Simulation summary

compound	space group	system	method	remark	result	measured
Ba2SrZn2Ga2 intermetallic	#166	neutral vacant Ba site, 28-atom supercell, referenced to the pure elements	GGA-PBEsol	-	formation enthalpy 1.84 eV	-
VWSn intermetallic	#139	(110) facet, film 6.7 angstroms in thickness	HSE	doubtful: it includes the strain energy of another functional's geometry	surface energy 1.73 J/m2	-
CaMnGe2O7	C2	-	HSE	-	lattice parameter a 6.785 Å; b lattice parameter 8.272 Å; c lattice constant 4.694 Å	-
La2Pd4AuSb3	C222	Li substituting for Pd (site 2 of 3), 1 in 12	GGA-PBEsol	-	substitution energy E_sub -0.07 eV	-
vanadium tin platinum selenide (VSnPt2Se8)	#12	2D sheet, 1L	HSE	-	valence band maximum below the vacuum level 6.05 eV	-
Fe4Zn3 intermetallic	#139	(101) facet, film 8.6 angstroms in thickness	WC	-	density of states within about 0.2 eV of the Fermi energy 0.799 states/eV per atom; spin polarization ratio near the Fermi energy -36.88 %; highest spin magnetic moment among all atomic sites 2.946 Bohr magnetons	-
WNi6Ga	P4/mmm	-	r²SCAN	-	density of states within about 0.4 eV of the Fermi energy 0.720 states/eV per atom	-
Cd7S3SeTe3	#160	neutral vacant Cd site (site 7 of 7), 42-atom supercell, referenced to the pure elements	r2SCAN+D3(BJ)	doubtful: it includes the strain energy of another functional's geometry	formation enthalpy 3.95 eV	-
CoMg3In intermetallic	#123	-	rVV10	doubtful: the cell and its end members may not have kept one structure	alloy formation enthalpy from the Pm-3m parent compounds CoIn4 and CoMg4 -38.15 meV/atom	-
Cs2Rb2OAt2	#139	(100) facet, film 5.7 angstroms in thickness	PET-MAD-S 1.6 (machine-learned potential)	-	surface energy 0.16 J/m2	-
ordered BaSe0.5Te0.5	#166	-	r²SCAN	-	lattice parameter a 4.840 Å; c lattice constant 23.80 Å	-
Ag2GaAlO4	I-4	-	HSE	-	atomic volume 13.2 A^3/atom	-
stannite-type Cu2HgSnTe4	-	Rh dopant on a Sn site, 1 of 4 replaced	WC	-	calculated energy of the lowest unoccupied state relative to the highest occupied state 0.000 eV	-
Cu2CdSnS2Se2	#42	Bi dopant on a Sn site, 1 of 4 replaced	r²SCAN	-	lattice parameter a 8.123 Å; b lattice parameter 8.090 Å; c lattice constant 11.28 Å; average distance from the dopant site to its 4 nearest neighbors 2.705 Å; ΔV/V (per-atom volumes) 1.519 %	-
LaNiGa intermetallic	#194	-	PET-OMat-S (machine-learned potential)	doubtful: it relaxed to a cell whose proportions differ from the given one's by over 8%	atomic volume 21.2 A^3/atom	LaNiGa (P21/c): volume 20.64 Å³/atom (diffraction)
lutetium(III) fluoride (LuF3)	#221	Hf dopant on a Lu site, 1 of 8 replaced	HSE	-	calculated maximum bandgap in the neighbourhood of the Fermi energy 8.630 eV; calculated energy of the lowest unoccupied state relative to the highest occupied state 0.189 eV; highest spin magnetic moment among all atomic sites 0.766 Bohr magnetons	-